Computed values

Measurements on TiSi (Pnma) find a band gap of 0 eV (metallic, no gap). Within DFT (r2SCAN), FeB-type TiSi is found to have a calculated E_gap of 0.00 eV.
Within DFT (PBE), intermetallic CrMoNi6 (Pmm2, #25) (1 + 1 superlattice) is found to have a mass per unit volume of 9.011 g/cc, a mean distance to the closest neighbouring atom of 2.492 angstrom, an a-axis lattice constant of 4.162 angstrom, a b-axis lattice constant of 5.026 angstrom, a c-axis lattice parameter of 4.405 angstrom and an avg. distance from Mo to its 12 NNs of 2.545 angstrom.
In experiments on YNbO4 (C2/c), the band gap is 4.1 eV (powder, absorption edge and luminescence excitation). yttrium niobium oxide (YNbO4) (I-4m2, #119) was studied in RPBE, where its calculated E_gap equals 1.92 eV.
TaNbCN (Pm) was studied in revPBE (remark: doubtful: it includes the strain energy of another functional's geometry), where its enthalpy of formation equals -0.63 eV per atom.
When SrTiO3 (Pm-3m) is measured, the band gap is 3.2 eV (bulk). strontium titanium oxide (SrTiO3) (P4mm, #99) was studied in DFT (PBE), where its calculated E_gap equals 1.84 eV.
TaTiRu2Rh2Co2 (Pmmm) (1 + 1 superlattice) was studied in DFT-LDA, where its average DOS within approximately ±0.4 eV of the Fermi level equals 1.051 states/eV per atom.
NaLiZn3Te4 (P-43m) (1 + 1 superlattice) was studied in DFT-LDA, where its mass per unit volume equals 5.040 g/cc, its mean distance to the closest neighbouring atom equals 2.645 angstrom, its a-axis lattice constant equals 6.237 angstrom, its avg. distance from Na to its 4 NNs equals 2.802 angstrom and its avg. distance from Li to its 4 NNs equals 2.599 angstrom.
Within PET-OMat-S (machine-learned potential), Na2Sb2S3Te (Cm, #8) is found to have a maximum zone-centre vibrational frequency of the computational cell of 284.8 cm-1.
Within hybrid DFT (HSE06), a two-dimensional crystal of zirconium sulfide (ZrS2) (two layers, turned 180°, S over Zr) is found to have an electron affinity (EA) of 5.21 eV.
A two-dimensional crystal of indium gallium sulfide (InGaS2) was studied in DFT (r2SCAN), where its calculated E_gap equals 2.44 eV.
Within CHGNet 0.3.0 (machine-learned potential), intermetallic CoPd (P-6m2, #187) (1 + 1 superlattice) is found to have a mean atomic volume of 13.4 A^3/atom.
Within PET-MAD-S 1.6 (machine-learned potential), intermetallic Li2Al3Ag3 (Pmmn, #59) (2 + 2 superlattice) is found to have a mean atomic volume of 16.0 A^3/atom.
A two-dimensional crystal of Bi2SeTe2 (two layers, turned 180°, Te over Te) was studied in LDA (VWN), where its calculated direct band gap equals 0.579 eV.
Within PBE0, LaScTaNbO8 (I-4) (1 + 1 superlattice) is found to have a calculated E_gap of 5.99 eV.
Within DFT (r2SCAN), a two-dimensional crystal of platinum selenide (PtSe2) (two layers, parallel, Se over a deeper Se) is found to have an IP of 5.04 eV.
In the lab, AlAg (R-3m) shows a volume of 17.18 Å³/atom (diffraction). Within EAM (force field), intermetallic AlAg (Pbcm, #57) (2 + 2 superlattice) is found to have a mean atomic volume of 16.8 A^3/atom.
Within HSE06@PBE, a two-dimensional crystal of molybdenum telluride (MoTe2) (remark: doubtful: the step to a band edge, which was taken from another method's bands, may not hold here) is found to have an IP of 4.97 eV.
sodium lithium titanium oxide (NaLiTi4O6) (P-3m1, #164) (1 + 1 superlattice) was studied in TPSS (remark: doubtful: the average over energy may be far from the value at the Fermi level itself, and can even change the other way), where its average DOS within approximately ±0.4 eV of the Fermi level equals 0.336 states/eV per atom.
Within DFT (PBE), ZrNbCN (P4/mmm, #123) (3 + 3 superlattice) is found to have an average DOS within approximately ±0.4 eV of the Fermi level of 0.387 states/eV per atom.
Within BLYP, Ru2ZnGe (P4/mmm) is found to have an average DOS within approximately ±0.4 eV of the Fermi level of 1.014 states/eV per atom.
A sheet of WSeTe (two layers, turned 180°, Se over Te) was studied in rVV10, where its binding energy per unit area between the two layers equals 0.316 J/m^2.
mercury lead magnesium selenide (HgPbMg2Se4) (P3m1, #156) (3 + 3 superlattice) was studied in PET-OMAD-S (machine-learned potential), where its enthalpy of formation equals -0.70 eV per atom.
Mg4S2SeTe (Pm, #6) was studied in DFT (PBE), where its enthalpy of formation equals -1.22 eV per atom.
Within hybrid DFT (HSE06), a sheet of MoS2 (two layers, turned 180°, S over a hollow) is found to have a calculated E_gap of 1.82 eV.
Within DFT (PBE), sodium tantalum niobium oxide (Na2TaNbO6) (R3, #146) is found to have a mean atomic volume of 12.3 A^3/atom.
ZrTaGe2 (Pmmm) was studied in MS2, where its average DOS within approximately ±0.4 eV of the Fermi level equals 0.489 states/eV per atom.
Within PBE0@PBE, NaLiTa2O6 (R3) is found to have a calculated E_gap of 6.01 eV.
A sheet of Sb2Se2Te was studied in hybrid DFT (HSE06), where its calculated direct band gap equals 1.354 eV.
A two-dimensional crystal of TiSSe (two layers, parallel, Se over S) was studied in DFT (r2SCAN), where its workfunction equals 5.61 eV.
Within DFT (PBEsol), Pd2SiGe (P2_1/c, #14) (2 + 2 superlattice) is found to have an average DOS within approximately ±0.4 eV of the Fermi level of 0.306 states/eV per atom.
Within DFT (PBEsol), CuAu-I AlGaAs2 is found to have a mean atomic volume of 22.8 A^3/atom.
Within PBE+D3(BJ), a two-dimensional crystal of magnesium chloride (MgCl2) (two layers, turned 180°, Cl over Cl) is found to have an electron affinity (EA) of 2.30 eV.